1. LaAu5 in F-43m: r2SCAN compression modulus 121 GPa
2. La$_6$Pd$_{13}$Zn$_4$ in Im-3m, #229: r2SCAN compression modulus 106 GPa
3. AgPS$_5$Ti in P-1, #2: r2SCAN+rVV10 compression modulus 22 GPa
4. ThFeAsN in P4/nmm: r2SCAN compression modulus 90 GPa
5. LiBC$_2$O$_4$F$_2$·2H$_2$O in P2$_1$/c, #14: r2SCAN+rVV10 compression modulus 21 GPa
6. Zn$_2$Zr$_3$ in P4/mmm, #123: r2SCAN compression modulus 108 GPa
7. CaGa$_2$Ir$_3$ in P6/mmm, #191: r2SCAN compression modulus 173 GPa
8. Sn$_3$Sr$_3$Zn in C2/m, #12: r2SCAN compression modulus 39 GPa
9. Ba3WN3 in P63/m: r2SCAN+rVV10 compression modulus 49 GPa
10. YTi4Rh5 in P4/mmm: r2SCAN compression modulus 173 GPa
11. AuRhTi in Imm2, #44: r2SCAN compression modulus 182 GPa
12. TmPt2B in P6222: r2SCAN compression modulus 180 GPa
13. Pt$_4$Sc$_5$Si$_6$ in Immm, #71: r2SCAN compression modulus 146 GPa
14. CuIn$_2$LaPd$_4$ in R-3m, #166: r2SCAN compression modulus 102 GPa
15. Ca2Al2SiO7 in P-421m: r2SCAN compression modulus 113 GPa [observed: Ca2Al2SiO7 (alloy, P-421m): bulk modulus 106.1 GPa (synchrotron X-ray diffraction)]
16. ScCoIr2B2 in Cmmm: r2SCAN compression modulus 263 GPa
17. Ba$_2$F$_5$O$_8$Si$_2$Y$_3$ in Pba2, #32: r2SCAN compression modulus 98 GPa
18. LaNi$_2$Sb$_2$Sr in P-3m1, #164: r2SCAN compression modulus 72 GPa
19. Nowotny–Juza LiPZn: r2SCAN compression modulus 70 GPa
20. CdI2-type I$_2$Mg: r2SCAN+rVV10 compression modulus 18 GPa
21. SrCoIrSi2 in I-4m2: r2SCAN compression modulus 92 GPa
22. CuRb$_2$S$_4$Ta in Fddd, #70: r2SCAN+rVV10 compression modulus 23 GPa
23. N$_2$STh$_2$ in P-3m1, #164: r2SCAN compression modulus 129 GPa
24. Te$_4$Zr$_3$ in P6$_3$/m, #176: r2SCAN+rVV10 compression modulus 50 GPa